Calculated properties

Task: estimate the r2SCAN result for orthorhombic Li2CsI3 (Cmcm).
Answer: calculated band gap 4.69 eV

Task: estimate the PBEsol result for trigonal Pd2NiBiTe3 (P3m1).
Answer: compression modulus 79 GPa

Task: estimate the HSE06 result for rhombohedral In2Se3 (R3m).
Answer: calculated direct band gap 1.51 eV and calculated band gap with SOC 1.29 eV
As measured, it has a band gap of 1.25 eV (alpha (3R), rhombohedral layered, 300 K, scanning tunnelling spectroscopy).

Q: What does r²SCAN+D4 give for β-V2O5 (P2_1/m)?
A: The mean atomic volume is 11.3 Å³/atom.
In experiments on V2O5 (Pmmn), the volume is 12.91 Å³/atom (diffraction).

Q: What does r2SCAN give for monoclinic Zr19C16As4 (C2/m)?
A: The D_calc is 6.61 g/cm³, the energy above the lowest-energy combination of other phases is 45 meV per atom, the cohesive energy (E_coh) is 7.19 eV atom⁻¹ and the total density of states (TDOS) at EF is 0.21 per eV per atom.

Q: What does r2SCAN give for trigonal Hf9C6As4 (P-3m1)?
A: The net magnetization is 0.00 μ_B/atom.

Q: What does r2SCAN give for rhombohedral TaAlCd2O6 (R3)?
A: The net magnetization is 0.00 μ_B/atom.

Q: What does band alignment (HSE06, as a correction to r²SCAN+rVV10) give for the (2 0 -1) surface of monoclinic GaCl3 (C2/m) (against: GaAs) (remark: about 0.4 eV less on a face of like energy)?
A: The HSE06 hole injection barrier from GaAs at the lowest-energy surface is 3.69 eV.

Q: What does r²SCAN+rVV10 give for the (0 0 1) surface of triclinic In2CuSbF14 (P-1)?
A: The ionization potential (semilocal DFT) is 11.25 eV and the semi-local DFT electron affinity (EA) is 10.01 eV.

Q: What does HSE06 give for orthorhombic Ga4Ge3O12 (Pnma)?
A: The net magnetization is 0.00 μ_B/atom.

Q: What does the study of a defect (r²SCAN, against HSE06's band edges, with one trapped carrier's self-interaction removed) give for Ge on As's site in RbAlAs2S5 (P1)?
A: The impurity formation energy for a Fermi level at the center of the band gap is 0.81 eV.

Task: estimate the r2SCAN result for monoclinic Au2GeP3 (Pc).
Answer: compression modulus 91 GPa